Simulation summary

According to PET-MAD-S 1.6 (machine-learned potential), HgZn3STe3 (space group R3m) (-0.75% biaxial strain in the (0001) plane) has an atomic volume of 27.5 A^3/atom.

At the DFT (PBEsol) level, Ni2AgCu5 (space group C2/m) (+2% biaxial strain in the (010) plane, other dimensions held) shows a magnetization M of 0.02 μB/atom.

According to DFT (r2SCAN), Ag3BiO4 (space group I-42m) has a theoretical density of 7.177 g cm⁻³, a mean nearest-neighbour distance of 2.143 Å, a length of lattice vector a of 5.147 Å, a unit-cell edge length c of 10.42 Å and a ⟨d⟩ from the Bi site to its 4 NNs of 2.043 Å.

According to AM05, WPbO4 (space group P213) (on the lattice of WSnO4) has an effective mass of electrons of 2.92 m_0.

At the HSE06+D3 level, SbS2 (space group C2/m) shows a calculated lowest direct band-gap energy E_dir of 2.051 eV.

According to r2SCAN+rVV10, VS2 (space group R-3m) (remark: not the ground state; doubtful) has an atomic volume of 18.7 A^3/atom.

According to SevenNet-0 (machine-learned potential), Ti5Co4Cu (space group P4/mmm) has a Hill-averaged shear modulus G_H of 18.93 GPa, a Young's modulus (Voigt–Reuss–Hill average) of 54.39 GPa, a C11 of 151.3 GPa, a C12 of 144.4 GPa, a C13 of 139.0 GPa and a C33 of 145.7 GPa.

At the SevenNet-0 (machine-learned potential) level, LaCN2F (space group Cmcm) shows a bulk modulus B of 94 GPa.

According to DFT (PBEsol), Pb5Bi2O2 (space group P4/mmm) (on the lattice of Ba5Bi2O2) has a calculated electronic band gap of 0.00 eV.

At the DFT (PBEsol) level, La3Cu2Ge4 (space group C2/m) (-1.2% uniaxial strain along [100]) shows an electronic density of states near the Fermi level (within about 0.2 eV) of 0.431 states/eV per atom, an E(ε) − E(0) of 1.460 meV per atom and a tension-positive uniaxial stress of -1.565 GPa.

At the DFT (r2SCAN) level, Y2C (space group R-3m) shows an electronic density of states near the Fermi level (within about 0.2 eV) of 0.772 states/eV per atom, a mean Fermi velocity ⟨v_F⟩ of 2.291 10⁵ m/s, a Hill-averaged shear modulus G_H of 30.42 GPa, a Young's modulus (Voigt–Reuss–Hill average) of 79.10 GPa, a C11 of 150.7 GPa and a C12 of 49.36 GPa.

At the rSCAN level, ZrNb2Ti3Ge2Si (space group Amm2) shows an enthalpy of formation of -0.75 eV atom⁻¹.

According to DFT (PBEsol), Cs2Mg2Zn6As3P3 (space group C2) (C2 order with 67% unlike pairs) has an E_rel (reference: C2 ordering, 73% unlike pairs) of -0.080 meV per atom.

At the DFT (PBEsol) level, Ni2Pd2Sn3 (space group Amm2) shows a bulk modulus B of 112 GPa.

In experiments on Au (Fm-3m), the bulk modulus is 173.2 GPa (298 K, isothermal). At the MACE-MPA-0 (machine-learned potential) level, Au (space group Cmcm) (remark: doubtful) shows a bulk modulus B of 136 GPa.

At the DFT (r2SCAN) level, Na2O (space group P42/mnm) (remark: doubtful) shows a hole eff. mass (directional harmonic avg.) of 2.252 m_0.

According to PET-OMat-S (machine-learned potential), Hf2ZrTiN4 (space group Pmmm) has an enthalpy of formation of -1.79 eV atom⁻¹.

At the v2-sregTM level, 1T-MoS2 shows a calculated electronic band gap of 0.00 eV.

According to DFT (r2SCAN), TiBi (space group Pm-3m) has an atomic volume of 21.6 A^3/atom.

At the HSE06+D3 level, Br3F (space group Cmc21) shows a calculated lowest direct band-gap energy E_dir of 3.135 eV and a hole eff. mass (directional harmonic avg.) of 3.277 m_0.

At the DFT (r2SCAN) level, PuTl3 (space group Pm-3m) (+4.5% biaxial strain in the (111) plane) shows a calculated electronic band gap of 0.00 eV.

According to hybrid DFT (HSE06), RhIn2 (space group Fm-3m) (remark: without LO-TO splitting) has a maximum zone-center phonon frequency (no LO-TO splitting) of 163 cm^-1.

Experimentally, Sb2S2Se (alloy, Pnma) has a band gap of 1.42 eV (film, optical transmission). According to rev-vdW-DF2, Sb2S2Se (space group R-3m) has a calculated lowest direct band-gap energy E_dir of 0.299 eV.

At the DD-r2SCANH level, CF4 phase II (at 1 GPa) shows a calculated lowest direct band-gap energy E_dir of 17.35 eV.